| Crystal | Symmetry | Case | Theory | Remark | Result | experiment |
|---|---|---|---|---|---|---|
| GeBiSe3 | P-31m, No. 162 | - | rVV10 | - | elastic constant C44 9.46 GPa; highest zone-centre vibration of the computed cell 295.3 cm⁻¹; Poisson's ratio (Hill average) 0.298 | - |
| Ag2CdZr | I-4m2, No. 119 | - | PET-OMAD-S (machine-learned potential) | - | bulk modulus 107 GPa | - |
| Ba2Zn2SiPb | P-6m2, No. 187 | +2.25% shear deformation between [1-100] and [11-20] | r2SCAN+rVV10 | - | density of states within about 0.2 eV of the Fermi level 0.277 states/eV per atom; energy relative to the unstrained cell 1.600 meV/atom; shear stress 0.719 GPa | - |
| Hg4MgS4Te | Imm2 | - | LDA | - | energy of formation -0.5 eV/atom | - |
| SnCa2 | Fm-3m, No. 225 | lattice parameters set to Ca2Ge values | HSE06 | without LO-TO splitting | top optical phonon 210 cm-1 | - |
| CoNiGe4 | R-3m | - | MACE-MPA-0 (machine-learned potential) | - | shear modulus (Hill average) 40.85 GPa; Young's modulus (Hill average) 110.4 GPa; elastic constant C11 175.3 GPa; elastic constant C12 96.82 GPa; elastic constant C13 98.20 GPa; elastic constant C33 179.5 GPa | - |
| Au2H2SeS | Cm, No. 8 | - | rVV10 | - | density 7.050 g/cm³; mean distance to the nearest neighbour 1.741 Å; mean distance from S to its nearest neighbour 1.367 Å; mean distance from Se to its nearest neighbour 1.504 Å | - |
| ZrReS2Te2 | P3m1 | - | HSE06 | - | density of states within about 0.2 eV of the Fermi level 0.324 states/eV per atom | - |
| vacancy-ordered double perovskite PdRb2Br6 | Fm-3m, No. 225 | - | r2SCAN | - | volume 32 Å³/atom | volume = 27.94 Å³/atom (diffraction) |
| TiGe3C4 | P3m1, No. 156 | lattice parameters set to TiSi3C4 values | LC-ωPBE | - | theoretical band gap 5.7 eV | - |
| Al3BPAsSb2 | Amm2, No. 38 | - | PBEsol | - | energy of formation 0.0 eV/atom | - |
| Nb2Co | I4/mmm | - | r2SCAN | - | density of states within about 0.2 eV of the Fermi level 0.837 states/eV per atom; mean Fermi velocity 3.475 10⁵ m/s; spin polarisation near the Fermi level 12.86 %; largest spin moment on one atom 1.373 μB | - |